{"formula": "intermetallic MoPt", "sg": "P-6m2", "case": "-3% biaxial strain in the (0001) plane", "xc": "MEAM (force field)", "lowest optical phonon frequency at Γ (imaginary shown as negative) [1/cm]": 80.07}
{"formula": "LiMn2N2F2", "sg": "Cm", "case": "+1% biaxial strain in the (001) plane", "xc": "PBE", "remark": "not the ground state; doubtful: the gap is so narrow that the bands may be inverted", "CBM effective mass [m0]": 3.35}
{"formula": "In2AlN2As", "sg": "P3m1", "xc": "r2SCAN", "remark": "doubtful: the cell is unstable against strain in DFT", "elastic constant C11 [GPa]": 151.8, "elastic constant C12 [GPa]": 73.87, "elastic constant C13 [GPa]": 9.65, "elastic constant C33 [GPa]": 43.35, "elastic constant C44 [GPa]": -31.62}
{"formula": "tantalum tungsten nitride Ta5WN6", "sg": "Cm", "xc": "PET-OMAD-S (machine-learned potential)", "remark": "without LO-TO splitting", "highest Γ-point phonon frequency [1/cm]": 711}
{"formula": "barium copper selenide Ba2CuSe3", "sg": "P-6", "case": "at 3 GPa", "xc": "PBEsol", "volume per atom [Å³ per atom]": 34.6}
{"formula": "HfTaTi2O8", "sg": "P-4m2", "xc": "SevenNet-l3i5 (machine-learned potential)", "formation energy per atom [eV per atom]": -2.95}
{"formula": "GeSb2SeTe3", "case": "two-dimensional crystal, +1% biaxial strain in its plane", "xc": "PBEsol", "remark": "without LO-TO splitting", "highest Γ-point phonon frequency [1/cm]": 181}
{"formula": "Ge", "xc": "LDA", "calculated smallest direct gap [eV]": 0.302}
{"formula": "intermetallic SnPb3", "sg": "P3m1", "case": "at 1 GPa", "xc": "LDA", "length of lattice vector a [Å]": 4.682, "c-axis length [Å]": 7.743, "ρ [g/cm³]": 8.363, "⟨d_NN⟩ [Å]": 2.866, "shortest center-to-vertex distance in the Pb coordination polyhedron [Å]": 2.856, "longest Pb bond length in the first coordination shell [Å]": 2.921}
{"formula": "ordered Hf0.4Zr0.6N", "sg": "R-3m", "case": "-3% biaxial strain in the (0001) plane", "xc": "PBE", "length of lattice vector a [Å]": 3.136, "c-axis length [Å]": 40.65, "ρ [g/cm³]": 10.08, "⟨d_NN⟩ [Å]": 2.247, "shortest center-to-vertex distance in the Zr coordination polyhedron [Å]": 2.264, "longest Zr bond length in the first coordination shell [Å]": 2.298}
{"formula": "4H-ZnS", "sg": "P63mc", "xc": "Stillinger-Weber (force field)", "remark": "without LO-TO splitting", "highest Γ-point phonon frequency [1/cm]": 474, "experimental value": "ZnS (F-43m): highest zone-centre phonon = 277 cm⁻¹ (Raman scattering at room temperature)"}
{"formula": "WMo5C6", "sg": "Amm2", "case": "-1% uniaxial strain along [001]", "xc": "PBEsol", "volume per atom [Å³ per atom]": 10.1}
{"formula": "HfSi2O6", "sg": "C2", "xc": "B3LYP", "calculated VBM–CBM gap [eV]": 7.12}
{"formula": "intermetallic LiRhIn2", "sg": "Fm-3m", "xc": "LDA", "volume per atom [Å³ per atom]": 16.3}
{"formula": "GaAl4P5", "sg": "Imm2", "xc": "PBEsol", "longest Ga bond length in the first coordination shell [Å]": 2.363}
{"formula": "iron gallium germanide FeGaGe", "sg": "Fddd", "xc": "PBE", "net magnetization [Bohr magnetons per atom]": 0.41}